First-principles data

CaSb2S4 (#166) by r2SCAN meta-GGA → net magnetic moment μ 0.0 μ_B/atom
LuBeF5 (P4/n) by r2SCAN meta-GGA → bulk modulus B 27 GPa, shear modulus G 27 GPa, Young's modulus 60 GPa
MnP-type IrSi (Pnma), wavelength: 633, thickness: 10 by r2SCAN, for the best-conducting or the mean polarisation → lowest plasmon energy for the electric field along the most conductive direction or averaged over directions 23.51 eV
CaAs3 (P-1) by r2SCAN meta-GGA → atomic volume 23 Å³ per atom; vs experiment: volume 22.86 Å³/atom (diffraction)
CaY3Si4C2 (#10) by r2SCAN meta-GGA → maximum zone-center phonon frequency without the nonanalytic correction 1604 cm⁻¹, lowest optical phonon frequency 80 cm⁻¹, phonon ω_rms 387 cm⁻¹
LiSb (#123) by r2SCAN, from the optical spectrum → intraband plasma energy ħω_p 8.56 eV
CsGeH3 (#160) by r2SCAN meta-GGA → theoretical density 3.45 g/cm3, signed distance to the hull of all other phases (positive above) 15 meV atom⁻¹, atomisation energy per atom 2.51 eV per atom
La5YIn2 (I4/mmm) by DFT (PBEsol) → theoretical density 6.97 g/cm3, density of states at the Fermi energy 1.35 per eV per atom
Ga2AsSeI (#31) by r2SCAN meta-GGA → VB1–VB2 splitting at the VBM 0.46 eV, minimum interband spacing to the next-higher band over near-edge electron states 0.58 eV, smallest energy separation to the next band among states near the valence band maximum 0.39 eV, r2SCAN mean in-plane electron effective mass me* 0.16 m₀
ZrV2O7 (P21/c) by r2SCAN meta-GGA → net magnetic moment μ 0.0 μ_B/atom
PtScTe4 (#164) by rev-vdW-DF2 → atomic volume 27 Å³ per atom
gamma-titanium monohydride (#131) by r2SCAN meta-GGA → density of states at the Fermi energy 0.43 per eV per atom
α-molybdenum disilicide (#139) by DFT (PBEsol) → square-wire resistivity ρ (w = 8 nm, T = 300 K) 23.3 μΩ cm
NaBaP (P-62m) by r2SCAN meta-GGA → hydrostatic piezoelectric charge coefficient 0.0 pC/N, largest shear component of the piezoelectric tensor dij 1.5 pC/N, max. thickness-shear k² 0.0 %
TiMo3B4 (#38) by r2SCAN meta-GGA → atomic volume 10 Å³ per atom
KHg4 (#139) by DFT (PBE) → theoretical density 8.36 g/cm3, signed distance to the hull of all other phases (positive above) 20 meV atom⁻¹, atomisation energy per atom 0.51 eV per atom, density of states at the Fermi energy 0.47 per eV per atom
KSnAs (R3m) by HSE06+D3 → net magnetic moment μ 0.0 μ_B/atom
LiPtH2 (#123) by isotropic Eliashberg theory in PBEsol → superconducting Tc within the isotropic approximation to Eliashberg theory 4.6 K
Bi3Se4 (R-3m) by r2SCAN meta-GGA → spin polarization of the current (negative for minority spin) 0.0 %, minimum plasma energy ħω_p over all directions 1.20 eV, ωp (maximum over directions) 3.45 eV, electron mean free path–resistivity product λρ_0 34.0 10⁻¹⁶ Ω m², minimum ρλ over the transport axes 24.9 10⁻¹⁶ Ω m², ρλ figure of merit along the least favorable axis 125.7 10⁻¹⁶ Ω m²
Sr2TaReO6 (#225) by r2SCAN meta-GGA → calculated band-gap energy 0.0 eV
RbBa4Bi3O (#140) by r2SCAN+rVV10 → theoretical density 6.16 g/cm3, signed distance to the hull of all other phases (positive above) -23 meV atom⁻¹, atomisation energy per atom 3.72 eV per atom
TeO2 (tellurium dioxide) (#14) by HSE06 hybrid DFT → calculated band-gap energy 3.5 eV; vs experiment: TeO2 (α, P41212): optical gap 3.75 eV
NaHoIn6 (P4/mmm) by a learned potential, quasi-harmonic to first order, on a structure that the potential relaxed and DFT didn't → MLIP-predicted CLTE at T = 300 K, averaged over the three axes 26.3 10⁻⁶/K, Grüneisen γ (300 K, ML potential) 2.19, thermal pressure coefficient αK_T at 300 K (MLIP) 3.69 MPa/K, a-axis CTE at 300 K (MLIP) 24.9 10⁻⁶/K, linear thermal expansion coefficient along the b axis at 300 K from a machine-learned potential 24.9 10⁻⁶/K, coefficient of linear thermal expansion parallel to c at 300 K (machine learning force field) 29.1 10⁻⁶/K
Na2TaVO6 (#146) by r2SCAN, at 0 K, by one route → Psp 71.6 μC cm⁻²
ordered Na0.5Li0.5F (#115) by r2SCAN+rVV10 → enthalpy of formation -3.0 eV per atom
BaPd2Sn2 (#129), wavelength: 532, thickness: 10 by DFT (PBEsol) → C* (CIE L*C*h) 25, solar absorption efficiency of a flat surface 36 %, T_vis (daylight, 10 nm thick film) 47 %, width of the hyperbolic energy window 0.00 eV, polarised reflectance contrast ΔR at 532 nm 1 points
cubic perovskite thallium cadmium fluoride by r2SCAN meta-GGA (remark: without LO-TO splitting) → highest-frequency Γ mode without LO–TO splitting 425 cm⁻¹
MgPt4Al4 (#83) by DFT (PBE) → net magnetic moment μ 0.0 μ_B/atom
Ti2W5Co (#123) by r2SCAN meta-GGA → atomic volume 15 Å³ per atom
GeSiAs2 (P63/mmc) by HSE06 hybrid DFT → calculated smallest direct gap 1.34 eV
SrPb2 (#74) by r2SCAN meta-GGA → atomic volume 34 Å³ per atom
Ni (nickel) (#225), spin-unpolarized by r2SCAN meta-GGA → atomic volume 10 Å³ per atom; vs experiment: Ni (Fm-3m): volume 10.94 Å³/atom (293 K, diffraction)